DFT results

gamma-palladium chloride; DFT-HSE06; calculated direct gap Eg,dir 2.465 eV
Br₆In₂KSc (R3, #146); DFT-HSE06; calculated direct gap Eg,dir 3.279 eV
C₂N₄O₄Te₃ (C2/c, #15); HSE06+D3; calculated direct gap Eg,dir 1.320 eV
Rb4ZnCdPbSn (Cm); DFT-HSE06; calculated direct gap Eg,dir 0.766 eV
AsCdP (I2₁2₁2₁, #24); DFT-HSE06; calculated direct gap Eg,dir 1.773 eV
C₃In₃Sc (P6₃/mmc, #194), fixed ScGa₃C₃ cell; DFT-r2SCAN; calculated direct gap Eg,dir 0.969 eV
Pb₅SrTe₆ (C2/m, #12), under biaxial strain of +3% in the (001) plane; DFT-HSE06; calculated direct gap Eg,dir 1.529 eV; orientationally averaged effective hole mass (harmonic average) 0.192 m0; strain energy 11.13 meV atom⁻¹; mean in-plane normal stress in the tension-positive convention 1.623 GPa
AsLa₃S₃ (P2₁/m, #11), uniaxial strain ∥ [001]: +0.8%; TASK; calculated direct gap Eg,dir 1.202 eV
C16H11ClO (P1), +1% biaxial strain in the (001) plane, other dimensions held; PBEsol+D3; calculated direct gap Eg,dir 2.191 eV
6H-SiC (P63mc); DFT-HSE06; calculated direct gap Eg,dir 4.159 eV; vs experiment: SiC (3C, F-43m): smallest direct gap = 6.0 eV (298 K)
zincblende boron nitride, (111) in-plane biaxial strain of +2%, no out-of-plane cell relaxation; GW (G₀W₀@PBE); calculated direct gap Eg,dir 10.59 eV; vs experiment: BN (hexagonal (layered), P63/mmc): smallest direct gap = 6.42 eV (film, 300 K, photocurrent excitation spectroscopy)
Ca₃CdS₄ (Pmmm, #47); GW (G₀W₀@r2SCAN); calculated direct gap Eg,dir 3.748 eV; median of the energy distribution of optical transitions 7.543 eV
orthorhombic-I hafnia, uniaxial strain ∥ [100]: +2%; DD-r2SCANH; calculated direct gap Eg,dir 6.686 eV; vs experiment: unstrained HfO2 (monoclinic, P21/c): smallest direct gap = 5.61 eV (powder, 300 K, diffuse reflectance)
tungsten diselenide (P6̄m2, #187), at 4 gigapascals; GW (G₀W₀@PBEsol); calculated direct gap Eg,dir 2.278 eV; vs experiment: WSe2 (P63/mmc) at ambient pressure: smallest direct gap = 1.69 eV (0 K, reflectance of the A exciton)
Ac₂H₂SeTe (P3̄m1, #164), fixed Ac₂SeTeF₂ cell; DFT-HSE06; calculated direct gap Eg,dir 2.925 eV; G_VRH 37.30 GPa; VRH Young's modulus 89.75 GPa; second-order elastic constant C11 104.5 GPa; second-order elastic constant C12 26.67 GPa; second-order elastic constant C13 25.21 GPa
ordered Cd₀.₂₅Hg₀.₇₅Te (I4̄2m, #121), (100) in-plane biaxial strain of +2%, no out-of-plane cell relaxation; HISS+SOC; calculated direct gap Eg,dir 0.197 eV; strain energy 8.192 meV atom⁻¹; mean in-plane normal stress in the tension-positive convention 1.809 GPa
arsenic(III) sulfide (P1̄, #2), uniaxial strain ∥ [010]: +1%; MS-B86bl; calculated direct gap Eg,dir 2.519 eV; vs experiment: unstrained As2S3 (phase not stated): smallest direct gap = 2.8 eV (single crystal, absorption)
SrPbGe2O6 (Fm-3m), +1.5% uniaxial strain along [111], other dimensions held; DFT-HSE06; calculated direct gap Eg,dir 1.669 eV; strain energy 2.813 meV atom⁻¹; uniaxial stress σ (positive in tension) 5.800 GPa
platinum(IV) sulfide (R3̄m, #166); GW (G₀W₀@r2SCAN); calculated direct gap Eg,dir 2.311 eV
CCl₃F₃Ge (C2/m, #12), uniaxial strain ∥ [100]: +1%; r2SCAN+D3(BJ); calculated direct gap Eg,dir 5.252 eV
Si7Ge2Sn5 (R3m), at 4 GPa; evGW0@r2SCAN; calculated direct gap Eg,dir 0.627 eV
Hf₃N₈Si₃ (R3, #146), under biaxial strain of +3% in the (0001) plane; AM05; calculated direct gap Eg,dir 2.683 eV
cubic double perovskite strontium aluminum niobate, uniaxial strain ∥ [111]: +1.2%; DD-RSH-CAM; calculated direct gap Eg,dir 5.893 eV
C3H3IO2 (Cmce), at 2 GPa; PBEsol0; calculated direct gap Eg,dir 4.034 eV